F6RhZn (No. 148) by AM05 => N(E) within ~0.2 eV of EF 0.831 states/eV per atom, spin polarization around the Fermi energy -92.92 %, highest spin magnetic moment among all atomic sites 0.651 μB
Pd3Ta (No. 69) by vdW-DF3-opt1 => mean atomic volume 15 Å³/atom; vs measured: Pd3Ta (I4/mmm): volume = 15.01 Å³/atom (diffraction)